Simulation summary

PBE+D3(BJ) run on rock-salt LiBr [Fm-3m], at 1 GPa finished: volume per atom = 19.0 Å³/atom [lab value: LiBr (Fm-3m) at ambient pressure: volume = 20.81 Å³/atom (diffraction)]
PET-MAD-S 1.6 (machine-learned potential) run on Al2 Ga1 In5 N6 Sb2 [Pm, no. 6] finished: formation enthalpy = -0.39 eV atom⁻¹
PET-OMat-S (machine-learned potential) run on V₃Co₄NiSi₄ (vanadium cobalt nickel silicide) [Pm, no. 6] finished: B0 = 195 GPa
PBE run on Al1 Ga1 In4 Se3 Te3, nanosheet, strained +0.75% along both in-plane axes (remark: doubtful) finished: electron affinity = 4.06 eV
PBEsol run on Ge5 Si10 Sn1 [P1, no. 1], -2.4% strain applied along the [010] axis finished: volume per atom = 21.4 Å³/atom
PBEsol run on Sc₂GaAlO₆ (scandium gallium aluminum oxide) [Cm, no. 8] finished: conduction-band effective mass = 0.53 m0
PBEsol run on Mn2 O1 S1 [R3̄m, no. 166], spins antiparallel between neighbouring (101̄1) planes finished: volume per atom = 12.8 Å³/atom
PET-OMat-S+D3(BJ) (machine-learned potential) run on ZB InP, +2.4% axial strain along [001] at fixed cross-section finished: lowest zone-centre optic mode frequency (negative when imaginary) = 286.0 cm^-1
PBE run on Pr₂MnPd₇P₃ (praseodymium manganese palladium phosphide) [I4̄m2, no. 119] finished: formation enthalpy = -0.84 eV atom⁻¹
PET-MAD-S 1.6 (machine-learned potential) run on Al1 As1 Ga1 Sb1 [P3m1, no. 156], +2.4% strain applied along the [11̄00] axis finished: lowest zone-centre optic mode frequency (negative when imaginary) = 55.56 cm^-1
r2SCAN run on SrRuS₃ (strontium ruthenium sulfide) [Imma, no. 74] finished: magnetic moment = 0.40 μB/atom
PBEsol run on RuNi intermetallic [P4/mmm, no. 123] (remark: without LO-TO splitting) finished: ω_max(Γ) = 243 cm^-1